Computed values

BeS2Se2Zn3 (Amm2) was studied in WC, where its calculated E_gap equals 1.9 eV.
Ca2FeO6Zr (Fm-3m) (same cell size and shape as Ba2ZrFeO6) was studied in r²SCAN+rVV10, where its calculated E_gap equals 0.0 eV.
Hf2Nb5 (R-3m) was studied in AM05, where its calculated E_gap equals 0.0 eV.
Within HSEsol, CaGe2Ru2Sr (P4mm) is found to have a calculated E_gap of 0.0 eV.
Measurements on CuS2Sc (P3m1) find a band gap of 2.05 eV (powder, diffuse reflection spectroscopy). Within r²SCAN+D3(BJ), CuS2Sc (P-421m) is found to have a calculated E_gap of 1.1 eV.
potassium antimony hexafluoride (R-3) was studied in DD-r²SCANH+SOC, where its calculated E_gap equals 11.9 eV.
Within HSE06, Nb2V3Al (R-3m) (+2.4% biaxial strain in the (11-20) plane, other dimensions held) is found to have a calculated E_gap of 0.0 eV.
Pb2TeBr2 (R-3m) (on the lattice of Pb2SeBr2) was studied in SCAN+rVV10, where its calculated E_gap equals 1.8 eV.
GeO4Si (P2221) was studied in HSE12, where its calculated E_gap equals 7.2 eV.
As measured, unstrained WS2 (P63/mmc) has a band gap of 1.4 eV (indirect, bulk). 2H-tungsten(IV) sulfide (+1% axial strain in the [1-100] direction) was studied in HSE06+D3(BJ), where its calculated E_gap equals 1.5 eV.
CaGa2Sr3 (P4/mmm) was studied in HSE06, where its calculated E_gap equals 0.0 eV.
MgSe3Zn2 (Cm) was studied in PBEsol, where its calculated E_gap equals 1.5 eV.
Within DD-RSH-CAM, O4PbZr (I-4m2) is found to have a calculated E_gap of 3.6 eV.
Within HSE06, Ga2N3Sc (Imm2) is found to have a calculated E_gap of 3.7 eV.
FeHfS2 (P-31m) was studied in AM05+SOC (remark: not the ground state), where its calculated E_gap equals 0.0 eV.
CdCoS2 (P-4m2) was studied in rev-vdW-DF2 (remark: not the ground state; doubtful: it relaxed to a cell whose proportions differ from the given one's by over 8%), where its calculated E_gap equals 0.0 eV.
In the lab, Al4C3 (R-3m) shows a band gap of 2.3 eV (single crystal, optical absorption). Within r²SCAN0, rhombohedral tetraaluminium tricarbide (R-3m) is found to have a calculated E_gap of 3.1 eV.
Within HSE06, Al2In3PSb4 (R3m) ((0001) in-plane biaxial strain of +2%) is found to have a calculated E_gap of 0.3 eV.
Cd3Mg3S4Se2 (P4mm) was studied in HSE12, where its calculated E_gap equals 1.8 eV.
Within B3PW91, GaIn5P6 (P-4m2) is found to have a calculated E_gap of 1.8 eV.
Within vdW-DF3-opt1, AlAs4Ga2In (P-42m) is found to have a calculated E_gap of 0.3 eV.
Experimentally, CuNbO3 (C2/m) has an optical gap of 2.0 eV (at an unstated temperature). Within HSE06, CuNbO3 (C2/m) is found to have a calculated E_gap of 2.4 eV.
TiAg (Pmma) (-1.2% biaxial strain in the (010) plane) was studied in HSE06, where its calculated E_gap equals 0.0 eV.
Within HLE17, InIrMgZr (F-43m) is found to have a calculated E_gap of 0.4 eV.